Calculated properties

crystal; space group; system; method; calculated band gap [eV]; observed
(11-20)-oriented ordered ZnSe0.5Te0.5 surface; #156; t_film = 4.1 Å; PBE+D3; 2.7; bulk ZnSe0.5Te0.5 (alloy, F-43m): band gap 2.12 eV
(100)-oriented ordered Ge0.8Si0.2 surface; #12; slab thickness 17.4 Å, H-passivated; HSE06@PBE; 1.2; bulk Ge0.8Si0.2 (diamond, random alloy, Fd-3m): band gap 0.85 eV (300 K)
(10-10)-oriented InSc2N3 surface; #164; t_film = 5.6 Å; DFT (LDA); 0.0; -
stishovite (silica); #136; -; PBE0@PBE; 7.9; optical gap 8.75 eV (single crystal, 290 K, optical absorption threshold)
SnSi2Ge3; I-4m2; (100) surface, 8.2 Å film, hydrogen-capped; HSE06@PBE; 1.5; -
Pb2ZrHfO6; #160; -; DFT (r2SCAN); 3.5; -
Al3GaTe3Se; Immm; -; DFT (r2SCAN); 0.0; -
(11-20)-oriented PbSnSeTe surface; #160; t_film = 8.8 Å; HSEsol; 1.1; -